Simulation summary

The (110) surface of rock-salt TiN in Fm-3m (8.9 Å film) was studied in revPBE, where its mean density of states in a window of roughly ±0.2 eV centred on EF equals 0.386 states/eV per atom.
Li4GeS2O2 in No. 63 was studied in PBE, where its highest Γ-point phonon frequency of the simulation cell equals 641.5 1/cm.
Within PBE, Fe2PtNi in No. 12 is found to have a cell length a of 8.695 Å, a unit cell dimension b of 2.676 Å, a lattice parameter c of 4.474 Å, a crystal density of 11.87 g/cc, a mean nearest-neighbour distance of 2.555 Å and a conventional unit-cell parameter β of 100.9 deg.
BaSrZrSnO6 in No. 47 was studied in HSE06@PBE, where its calculated E_gap equals 5.4 eV.
A (110) slab of Si3C2Ge in No. 20 (13.6 Å thick film) was studied in HSE03, where its calculated E_gap equals 0.9 eV.
Within r2SCAN, a (11-20) film of CrNbC2 (about 7 Å thick (on the ordered crystal's own axes), with Hf for the outermost Cr) (remark: doubtful) is found to have a work function φ of 3.6 eV.
A neutral H interstitial in In2AlN3 in Imm2 (30-atom cell) was studied in LDA, where its calculated maximum gap around the Fermi energy equals 0.686 eV and its calculated energy of the lowest unoccupied state relative to the highest occupied state equals 0.000 eV.
Within PBEsol, Se substituting for F in PbF2 in R-3m (under -3% of biaxial strain in the (111) plane, 1 in 16) is found to have a substitution energy of 5.7 eV.
Within PBE, Ti8Mn4Be3Os in Pm-3m is found to have a crystal density of 6.369 g/cc, a mean nearest-neighbour distance of 2.583 Å, a cell length a of 5.979 Å, a mean separation ⟨d⟩ between osmium and its 8 closest neighbors of 2.601 Å and a mean separation ⟨d⟩ between beryllium and its 8 closest neighbors of 2.585 Å.
As measured, TiSi2 (Fddd) has a work function of 4 eV (approximate mid-value of reported values). Within PBEsol, a (001) slab of C54 titanium disilicide in No. 70 (8.5 Å thick film) is found to have a work function φ of 3.8 eV.
As measured, SnSe (orthorhombic (GeS-type, Pnma)) has an electron affinity of 4.03 eV ((100) face, photoemission plus optical absorption). A (001) slab of rock-salt tin selenide in No. 225 (15.0 Å thick film) was studied in HSE06, where its conduction band minimum below the vacuum level equals 3.7 eV.
Ga substituting for Cd (3-fold site) in Cd2AsBr in R3m (1 in 14) was studied in LDA, where its cell length a equals 4.358 Å, its lattice parameter c equals 20.99 Å, its mean distance between the dopant and its 3 nearest neighbours equals 2.387 Å and its per-atom volume change ΔV/V0 equals -1.148 %.